* orthorhombic CdZnSeS (Pmm2, No. 25), (3+3) SL: HSE06@PBE calculated band gap Eg 1.79 eV; vs expt.: Cd0.5Zn0.5S0.5Se0.5 (wurtzite, P63mc): band gap 2.43 eV (film, 300 K, optical transmission)
* ZrSSe, sheet, two layers, parallel, Se over Zr: PBE+D3(BJ) (remark: doubtful) ionization potential (IP) 5.68 eV
* tetragonal HfZrPd2Sn2 (P-4m2, No. 115), (1+1) SL: GW (G0W0@PBE) calculated band gap Eg 0.70 eV
* vanadium ditelluride, 2D sheet, untwisted bilayer, Te facing a hollow of the other layer: PBE magnetic moment per atom 0.31 μ_B/atom
* tungsten ditelluride, 2D sheet, parallel bilayer, Te-on-Te stacking: PBEsol conduction band minimum below the vacuum level 3.60 eV
* RuRhCo2 (P3m1): PET-OMat-S (machine-learned potential) formation energy from the elements 0.09 eV/atom
* indium monoselenide, 2D sheet, parallel bilayer, Se-on-Se stacking: r²SCAN+rVV10 interlayer binding energy of the bilayer 0.132 J/m2
* GaSe, sheet, two layers, parallel, Se over Se: vdW-DF-cx ionization potential (IP) 5.59 eV
* rhombohedral CuRh (R-3m, No. 166), (2+2) SL: PBEsol atomic volume 12.6 Å3/atom
* indium monosulfide, 2D sheet, 2L, parallel, top-layer S over bottom-layer In: MS2 conduction band minimum below the vacuum level 4.57 eV
* trigonal Ga2Al2SiCO2 (P3m1, No. 156), (1+1) SL: PBEsol density ρ 3.928 g/cm3, mean nearest-neighbor separation 1.979 Å, cell parameter a 3.356 Å, c lattice constant 11.51 Å, mean nearest-neighbour (NN) distance of carbon for a coordination number of 4 1.963 Å, mean nearest-neighbour (NN) distance of silicon for a coordination number of 4 2.435 Å
* orthorhombic YNiIr (Imma, No. 74), (1+1) SL: PBEsol N(E) within ~0.4 eV of EF 0.823 states/eV per atom
* hexagonal MgAu3 (P6_3/mmc, No. 194): r2SCAN atomic volume 17.3 Å3/atom; vs expt.: MgAu3 (Cmcm): volume 16.92 Å³/atom (diffraction)
* cubic ZrPtGe (F-43m, No. 216): PET-OMat-S (machine-learned potential) modulus of rigidity (Hill average) 56.54 GPa, Hill Young's modulus EH 149.6 GPa, elastic modulus C11 196.9 GPa, elastic modulus C12 113.2 GPa, elastic modulus C44 69.12 GPa
* Sb2SeTe2, sheet: PBE+D3 (remark: doubtful: it includes the strain energy of another functional's geometry) formation energy from the elements -0.09 eV/atom
* MoWS3Se (P3m1), 1 + 1 superlattice: PBE+D3(BJ) atomic volume 17.9 Å3/atom